Computed values

In experiments on ZnSnO3 (R3c), a = 5.262, c = 14.003 Å (powder). LiNbO3-type ZnSnO3 (space group R3c) was studied in r2SCAN, where its lattice constant a equals 5.270 Å, its lattice constant c equals 14.02 Å, its density equals 6.857 g/cm³ and its mean distance to the nearest neighbour equals 2.002 Å.
Within r2SCAN, monoclinic ordered Cs1.25K0.75S0.5Se0.5 (space group Cm, #8) (+1.2% axial strain in the [100] direction) is found to have a lattice constant a of 19.11 Å, a lattice constant b of 5.678 Å, a lattice constant c of 9.825 Å, a density of 3.176 g/cm³, a mean distance to the nearest neighbour of 3.420 Å and a shortest distance from S to its first shell of neighbours of 3.318 Å.
rhombohedral HgPbSe2 (space group R3m, #160) was studied in r²SCAN+rVV10, where its lattice constant a equals 4.324 Å, its lattice constant c equals 23.98 Å, its density equals 7.258 g/cm³ and its mean distance to the nearest neighbour equals 2.703 Å.
Within HSE06, ZrSi2C3 (space group Imm2) (+3% uniaxial strain along [010]) is found to have a lattice constant a of 3.211 Å, a lattice constant b of 10.21 Å, a lattice constant c of 4.448 Å, a density of 4.177 g/cm³, a mean distance to the nearest neighbour of 1.934 Å and a shortest distance from C to its first shell of neighbours of 1.877 Å.
Within r2SCAN, monoclinic AsCsZn (space group C2/m, #12) (at 2 gigapascals) is found to have a lattice constant a of 14.08 Å, a lattice constant b of 4.145 Å, a lattice constant c of 6.444 Å, a density of 4.978 g/cm³, a mean distance to the nearest neighbour of 2.799 Å and a shortest distance from As to its first shell of neighbours of 2.401 Å.
Within r2SCAN, monoclinic ordered Sc0.4In0.4Al0.2N (space group C2/m, #12) is found to have a lattice constant a of 10.57 Å, a lattice constant b of 3.178 Å, a lattice constant c of 7.759 Å, a density of 6.117 g/cm³, a mean distance to the nearest neighbour of 2.179 Å and a β of the conventional cell of 119.9 °.
tetragonal AgFe2Pd3 (space group P4/mmm, #123) was studied in r2SCAN, where its lattice constant a equals 2.770 Å, its lattice constant c equals 11.35 Å, its density equals 10.28 g/cm³, its mean distance to the nearest neighbour equals 2.658 Å and its mean distance from Ag to its 12 nearest neighbours equals 2.839 Å.
CuIn2PSe2 (space group I-4m2) (at 8 GPa) was studied in r2SCAN, where its lattice constant a equals 4.021 Å, its lattice constant c equals 16.78 Å, its density equals 5.899 g/cm³, its mean distance to the nearest neighbour equals 2.405 Å, its shortest distance from P to its first shell of neighbours equals 2.471 Å and its longest distance from P to its first shell of neighbours equals 2.471 Å.
MgBeZnTe3 (space group Imm2) was studied in HSE06, where its lattice constant a equals 4.261 Å, its lattice constant b equals 4.252 Å, its lattice constant c equals 18.63 Å, its density equals 4.738 g/cm³, its mean distance to the nearest neighbour equals 2.594 Å and its mean distance from Be to its 4 nearest neighbours equals 2.505 Å.
In experiments on unstrained FeGe2 (Fe2B type, I4/mcm), a = 5.899, c = 4.991 Å. In experiments on unstrained FeGe2 (tetragonal, I4/mcm), the density is 7.7 g/cm³. tetragonal iron digermanide (space group I4/mcm, #140) (-1.6% axial strain in the [001] direction) was studied in r2SCAN, where its lattice constant a equals 5.941 Å, its lattice constant c equals 4.830 Å, its density equals 7.835 g/cm³, its mean distance to the nearest neighbour equals 2.506 Å, its shortest distance from Fe to its first shell of neighbours equals 2.415 Å and its longest distance from Fe to its first shell of neighbours equals 2.552 Å.
η-Ti3N2 (space group R-3m) was studied in r2SCAN, where its lattice constant a equals 2.997 Å, its lattice constant c equals 21.50 Å, its density equals 5.113 g/cm³, its mean distance to the nearest neighbour equals 2.089 Å, its shortest distance from N to its first shell of neighbours equals 2.079 Å and its longest distance from N to its first shell of neighbours equals 2.128 Å.
Within r2SCAN, tetragonal AuTa (space group P4/nmm, #129) is found to have a lattice constant a of 2.876 Å, a lattice constant c of 8.510 Å, a density of 17.83 g/cm³, a mean distance to the nearest neighbour of 2.876 Å, a shortest distance from Au to its first shell of neighbours of 2.876 Å and a longest distance from Au to its first shell of neighbours of 3.001 Å.
cubic Ca6O8Sn (space group Fm-3m, #225) (at 4.5 gigapascals) was studied in r2SCAN, where its lattice constant a equals 9.428 Å, its density equals 3.861 g/cm³, its mean distance to the nearest neighbour equals 2.236 Å, its shortest distance from O to its first shell of neighbours equals 2.097 Å, its longest distance from O to its first shell of neighbours equals 2.357 Å and its change in volume equals -3.743 %.
Within r2SCAN, rhombohedral CdPb2S5Sn2 (space group R-3m, #166) is found to have a lattice constant a of 4.113 Å, a lattice constant c of 50.18 Å, a density of 6.263 g/cm³ and a mean distance to the nearest neighbour of 2.884 Å.
Within r2SCAN, Mg4PdTl (space group I422) is found to have a lattice constant a of 6.793 Å, a lattice constant c of 5.493 Å, a density of 5.346 g/cm³ and a mean distance to the nearest neighbour of 2.844 Å.
Within r2SCAN, Ti2TaAl9 (space group Fmmm) is found to have a lattice constant a of 5.409 Å, a lattice constant b of 8.558 Å, a lattice constant c of 16.22 Å, a density of 4.595 g/cm³ and a mean distance to the nearest neighbour of 2.695 Å.